Calculated properties

crystal	symmetry	case	functional	volume [Å³ per atom]	lab value
AgCO3	R-3c	-	PBEsol	11	-
Mg2S4Se3Zn5	R3m	-	HSE06	22	-
AlIn5P6	C2/m	-	PBEsol	20	-
NbSn2S6	C2/m	+1.5% uniaxial strain along [001]	rev-vdW-DF2	22	-
SrAg2SnS4	I222	-	BLYP	28	-
Ca4BiTe2Br	P2	-	PET-OMat-S+D3(BJ) (machine-learned potential)	31	-
Al2LaO6Y	Imm2	-0.8% uniaxial strain along [100]	r2SCAN	10	-
Co4CuPt5	P4/mmm	+2% biaxial strain in the (001) plane	MACE-MPA-0 (machine-learned potential)	14	-
MgNa2S4Ti	I-42m	-	HSE06	21	-
Y6As2SbBi3	C2/m	-4.5% uniaxial strain along [100]	PBEsol	27	-
PmPo	Fm-3m	-	HSE06	33	volume 32.16 Å³/atom (diffraction)
C4H9PO4S	Pc	+1% uniaxial strain along [001]	MACE-MPA-0+D3(BJ) (machine-learned potential)	11	-